TaPt₂Se₆ (C2/m) by rev-vdW-DF2 => average volume per atom 22.0 A^3/atom
InGaAlP₃ (Cm) by DFT (r2SCAN) (remark: doubtful) => effective mass of electrons 0.36 m0
gallium mononitride (GaN), under biaxial strain of +1% in the (0001) plane by DFT-PBEsol (remark: without LO-TO splitting) => highest phonon wavenumber at q = 0 (without LO–TO splitting) 669 cm-1 [measured: unstrained GaN (P63mc): highest zone-centre phonon 692 cm⁻¹ (300 K, inelastic x-ray scattering)]
Ca2TiSnO6 (P4/mmm), at 6 GPa by DFT (r2SCAN) => average volume per atom 11.9 A^3/atom
RhCo (R3̄m), uniaxial [11̄00] strain of +2%, laterally clamped by DFT-PBEsol => mean nearest-neighbour distance 2.571 Å, shortest Co–neighbor distance in the first coordination shell 2.571 Å, maximum distance from Co to its first-shell neighbors 2.643 Å
Ti₄Se₃Te₅ (P3m1) by DFT (LDA) (remark: doubtful: it includes the strain energy of another functional's geometry) => formation energy per atom -0.75 eV atom⁻¹
PtCu₂ (P3̄m1), fixed AuCu₂ cell by DFT-PBEsol => near-Fermi-level density of states (DOS, window half-width ≈ 0.2 eV) 0.372 states/eV per atom, average band velocity magnitude at E_F 8.023 10⁵ m/s
Si₃Sb₄ (P6₃/m), uniaxial [11̄00] strain of +3%, laterally clamped by PET-OMAD-S (machine-learned potential) => energy relative to the unstrained structure 3.988 meV/atom, uniaxial normal stress (compression negative) 1.365 GPa
vacancy-ordered double perovskite rubidium hexachlorotellurate(IV), under biaxial strain of -2.4% in the (001) plane by PET-MAD-S 1.6 (machine-learned potential) => average volume per atom 29.5 A^3/atom [measured: unstrained Rb2TeCl6 (Fm-3m): volume 29.77 Å³/atom (diffraction)]
Mg₂GeSiO₆ (Cc), ε_biax = +2.4% in the (010) plane, all other strains zero by DFT-PBEsol => energy relative to the unstrained structure 9.915 meV/atom, average in-plane stress (σ_xx + σ_yy)/2 (tensile > 0) 6.302 GPa
w-boron nitride (P6₃mc), under biaxial strain of +1% in the (101̄0) plane by PW91 => ⟨ε_∞⟩ 4.609, directionally averaged long-wavelength refractive index 2.147 [measured: unstrained BN (phase not stated): electronic permittivity 4.5, refractive index 2.117 (at 589 nm, cation coordination 4, mean if anisotropic)]
CsNaNiF₆ (F4̄3m) by MACE-MPA-0 (machine-learned potential) (remark: without LO-TO splitting) => highest phonon wavenumber at q = 0 (without LO–TO splitting) 520 cm-1
NiAs-type chromium monoantimonide, under biaxial strain of +1.2% in the (101̄0) plane by DFT-PBEsol => magnetic moment 1.33 μB/atom
VPt3 (Pm-3m) by DFT-PBEsol => near-Fermi-level density of states (DOS, window half-width ≈ 0.2 eV) 1.075 states/eV per atom, average band velocity magnitude at E_F 2.662 10⁵ m/s, spin polarization near E_F 72.76 %, modulus of rigidity (Hill average) 125.2 GPa, Young's modulus (Voigt–Reuss–Hill average) 326.1 GPa, elastic constant C11 397.4 GPa
Au₃AgIn (P3m1), under biaxial strain of +1% in the (0001) plane by PET-OMat-S (machine-learned potential) => average volume per atom 21.2 A^3/atom
Zr₃Al₃C₅ (P6₃/mmc), under biaxial strain of -4.5% in the (101̄0) plane by DFT-PBEsol => near-Fermi-level density of states (DOS, window half-width ≈ 0.4 eV) 0.100 states/eV per atom, energy relative to the unstrained structure 75.12 meV/atom, average in-plane stress (σ_xx + σ_yy)/2 (tensile > 0) -23.46 GPa
Cu2NiSn (Pm), -0.5% uniaxial strain along [100] by MACE-MPA-0 (machine-learned potential) => energy relative to the unstrained structure 0.124 meV/atom, uniaxial normal stress (compression negative) -0.575 GPa
Ba₂GaTaO₆ (P4/mmm), ε_biax = +2.4% in the (100) plane, all other strains zero by DFT-PBEsol (remark: without LO-TO splitting) => highest phonon wavenumber at q = 0 (without LO–TO splitting) 662 cm-1
Ge₃Sn₂C₃ (P3m1), under 6 GPa by rev-vdW-DF2 => average volume per atom 15.1 A^3/atom
cubic perovskite lead(II) titanate, starting symmetry: Pmmm by PBE+rVV10L => total-energy difference E − E_P4mm 22.89 meV/atom
LuLaTa₂O₈ (P2) by SevenNet-l3i5 (machine-learned potential) => bulk modulus B_0 102 GPa
K₂HgTiTe₄ (I4̄2m) by hybrid DFT (HSE06) => theoretical bandgap energy 2.03 eV
Co₅SbO₁₂ (C2/m) by PBE+D3(BJ) => shortest Sb–neighbor distance in the first coordination shell 2.014 Å, maximum distance from Sb to its first-shell neighbors 2.014 Å
PtCuAl3 (P-3m1) by EAM (force field) (remark: doubtful: it relaxed to a cell whose proportions differ from the given one's by over 8%) => average volume per atom 15.9 A^3/atom